Simulation summary

| formula | space group | method | formation energy [eV atom⁻¹] | lab value |
|---|---|---|---|---|
| Tl2Cu2SnS4 | Ibam, No. 72 | r2SCAN+D4 | -0.42 | - |
| La2Zr2O7 | Fd-3m, No. 227 | revTPSS | -3.52 | formation enthalpy = -4102 kJ/mol (powder, 298 K, high-temperature oxide melt drop solution calorimetry) |
| spinel LiTi2O4 | - | r2SCAN+D4 | -3.15 | - |
| cubic Sc2O3 | Ia-3 | r2SCAN+D4 | -3.92 | formation enthalpy = -455.4 kcal/mol, or -3.95 eV/atom (298 K) |